First-principles data

[r2SCAN+D3(BJ)] SrCaBi4O8 (strontium calcium bismuth oxide) [Cm, #8]: density = 7.441 g/cm³, mean distance to the nearest neighbour = 2.113 Å, lattice constant a = 19.14 Å, lattice constant b = 4.284 Å, lattice constant c = 5.961 Å, β of the conventional cell = 94.44 °
[r2SCAN meta-GGA] Ba5Sb4 (barium antimonide) [Cmce, #64]: density = 5.205 g/cm³, mean distance to the nearest neighbour = 3.373 Å, lattice constant a = 17.93 Å, lattice constant b = 9.115 Å, lattice constant c = 9.162 Å, mean distance from Sb to its nearest neighbour = 3.201 Å; vs lab value: a = 17.749, b = 9.021, c = 9.059 Å (database entry's cell, on the paper's own axes); Ba5Sb4 (Gd5Si4 type, Pnma): density 5.37 g/cm³ (X-ray density, X-ray diffraction)
[r2SCAN meta-GGA] CHf2P [P63/mmc, #194]: density = 10.95 g/cm³, mean distance to the nearest neighbour = 2.412 Å, lattice constant a = 3.420 Å, lattice constant c = 11.98 Å, mean distance from the Hf site to its 3 nearest neighbours = 2.338 Å
[r2SCAN meta-GGA] Ag2GeSSe2 [Cmc21]: density = 5.424 g/cm³, mean distance to the nearest neighbour = 2.388 Å, lattice constant a = 12.29 Å, lattice constant b = 7.231 Å, lattice constant c = 6.594 Å, mean distance from the Ag site to its 4 nearest neighbours = 2.639 Å
[DFT (PBEsol)] BaEu5Ca2Mg4 [I4/mmm]: density = 4.231 g/cm³, mean distance to the nearest neighbour = 3.484 Å, lattice constant a = 5.708 Å, lattice constant c = 25.89 Å, mean distance from Ba to its 8 nearest neighbours = 3.578 Å, mean distance from Eu to its 8 nearest neighbours = 3.584 Å
[r2SCAN meta-GGA] SnSi3O8 [Pmmm]: density = 5.139 g/cm³, mean distance to the nearest neighbour = 1.800 Å, lattice constant a = 2.808 Å, lattice constant b = 6.142 Å, lattice constant c = 6.201 Å, mean distance from the Sn site to its 6 nearest neighbours = 1.975 Å
[r2SCAN meta-GGA] Zr3CoNi2Ga3 [P-62m]: density = 7.847 g/cm³, mean distance to the nearest neighbour = 2.572 Å, lattice constant a = 6.835 Å, lattice constant c = 3.447 Å, mean distance from the Ga site to its 12 nearest neighbours = 2.821 Å
[HSE06 hybrid DFT] AsBeGeP [I212121, #24]: density = 4.205 g/cm³, mean distance to the nearest neighbour = 2.237 Å, lattice constant a = 5.277 Å, lattice constant b = 5.289 Å, lattice constant c = 10.61 Å, mean distance from Ge to its 4 nearest neighbours = 2.378 Å
[r2SCAN meta-GGA] BaAu3Si [R3m]: density = 10.77 g/cm³, mean distance to the nearest neighbour = 2.627 Å, lattice constant a = 6.802 Å, lattice constant c = 8.736 Å, shortest distance from Au to another atom = 2.429 Å
[r2SCAN meta-GGA] Bi4Hg2SiSn [I-4, #82]: density = 7.931 g/cm³, mean distance to the nearest neighbour = 2.789 Å, lattice constant a = 6.688 Å, lattice constant c = 12.95 Å, mean distance from the Bi site to its 4 nearest neighbours = 2.869 Å
[r2SCAN meta-GGA] Zn2SeS [P-4m2]: density = 4.762 g/cm³, mean distance to the nearest neighbour = 2.372 Å, mean distance from S to its 4 nearest neighbours = 2.351 Å, mean distance from Se to its 4 nearest neighbours = 2.436 Å
[DFT (PBEsol)] Au3Cu2In [P-6m2]: density = 14.34 g/cm³, mean distance to the nearest neighbour = 2.704 Å, lattice constant a = 2.913 Å, lattice constant c = 13.12 Å, mean distance from the Cu site to its 12 nearest neighbours = 2.799 Å